Task: estimate the r2SCAN+U result for Na2CaWF8 (space group Pmmm).
Answer: net magnetic moment μ 0.2 μB/atom

Q: What does r2SCAN give for Hf2AuIn (space group P4/mmm)?
A: The reflectivity (450 nm) is 44 %, the reflectivity (550 nm) is 44 %, the reflectivity (633 nm) is 54 % and the reflectivity (650 nm) is 56 %.

Q: What does r2SCAN give for BaLaIrO6 (space group P312)?
A: The ρλ along the worst axis is 110 ×10⁻¹⁶ Ω m² and the current spin polarization is 100 %.

Q: What does r2SCAN give for CsPaV2O7 (space group P4/mmm)?
A: The effective mass of electrons is 6.80 mₑ.

Task: estimate the r2SCAN result for La2Pd6Ge (space group R-3m).
Answer: mean Bader charge on lanthanum atoms 1.59 e, mean Bader charge on palladium atoms -0.55 e and mean Bader charge on germanium atoms 0.14 e

Task: estimate the r2SCAN result for TmNi4Cd (space group F-43m).
Answer: DOS at the Fermi level 0.66 per eV per atom

Task: estimate the r2SCAN result for Pd8AuBi2 (space group C2/m).
Answer: color coordinate L* 82, CIELAB a* 0.00, color parameter b* 3 and metric chroma C*ab 3

Q: What does r2SCAN give for K2InCl5·H2O (space group Pnma)?
A: The hole effective mass along b is 4.6 mₑ and the effective mass of holes in the c direction is 43 mₑ.

Task: estimate the r2SCAN result for Y6PdSe5 (space group C2/m).
Answer: imaginary dielectric function ε2 (interband only) at 3 eV 4.0 and imaginary dielectric function ε2 (interband only) at 5 eV 7.1

Q: What does r2SCAN give for Y2Ni2Ir5 (space group R-3m)?
A: The imaginary dielectric function ε2 (interband only) at 0.5 eV is 97, the imaginary dielectric function ε2 (interband only) at 0.75 eV is 69, the imaginary dielectric function ε2 (interband only) at 1 eV is 64, the imaginary dielectric function ε2 (interband only) at 1.25 eV is 49, the imaginary dielectric function ε2 (interband only) at 1.5 eV is 43 and the imaginary dielectric function ε2 (interband only) at 2 eV is 29.

Task: estimate the r2SCAN+U result for CaNi2(P2O7)2 (space group P1).
Answer: electric field gradient Vzz at Ca 5.16 ×10²¹ V/m², calcium electric field gradient (EFG) asymmetry parameter 0.38, magnitude of the Ca quadrupole coupling constant 5.09 MHz and highest nuclear quadrupole resonance frequency of calcium 1.08 MHz

Task: estimate the r2SCAN result for CuMg2V2O8 (space group P21/c).
Answer: volume magnetization μ0M 0.081 T

Q: What does HSE06 give for uranium oxide selenide (space group P4/nmm)?
A: The calculated VBM–CBM gap is 0.7 eV.

When Ni21B6Sb2 (Fm-3m) is measured, the volume is 10.22 Å³/atom (diffraction).
Task: estimate the r2SCAN result for Ni21B6Sb2 (space group Fm-3m).
Answer: cell volume per atom 10 A^3/atom

Task: estimate the r2SCAN+rVV10 shifted to the HSE06 gap result for Rb3TlTe2 (space group Ibam).
Answer: RI (long-wavelength limit) 2.33, high-frequency dielectric constant ε∞ 5.44, n(589 nm) 2.72, Δn(λ → ∞) 0.113, Δn at 589 nm 0.204 and direct absorption edge (α = 1 μm⁻¹) 1.89 eV

Task: estimate the r2SCAN+rVV10 result for C4H10N12O2 (space group Cc).
Answer: ΔE(VB1–VB2) 0.00 eV